Computed values

Sr2Mg3AsP7 in Cm | DFT (LDA) | effective mass of electrons: 0.41 m_e
trigonal TaZrSeTe3 in P3m1, +0.5% biaxial strain in the (0001) plane | vdW-DF3-opt2 | density of states within about 0.2 eV of the Fermi energy: 0.531 states/eV per atom | strain energy: 0.312 meV/atom | direction-averaged in-plane stress σip (positive for tension): 0.492 GPa
hexagonal InCl (indium(I) chloride) in P63/mmc | DFT-r2SCAN | volume per atom: 40 Å3/atom; vs experiment: InCl (P213): volume 29.56 Å³/atom (diffraction)
monoclinic Zn2Cd3Se3STe in Cm | DFT-PBEsol | volume per atom: 26 Å3/atom
monoclinic HgPb3Te4 in C2/m | DFT-r2SCAN | ⟨dNN⟩ (Hg site, 6-fold coordination): 3.135 Å
orthorhombic GaO (gallium monoxide) in Imm2, +1% uniaxial strain along [010] | DFT-PBEsol | lowest Γ-point phonon frequency excluding acoustic modes (imaginary reported as negative): 130.6 cm⁻¹ | average electronic part of the relative permittivity: 4.587 | mean long-wavelength refractive index: 2.142
HfZrV2Ge2 in I4mm | r2SCAN+SOC | volume per atom: 17 Å3/atom
tetragonal In3Pd2Cu in P4/mmm | r2SCAN+SOC | calculated bandgap energy: 0.0 eV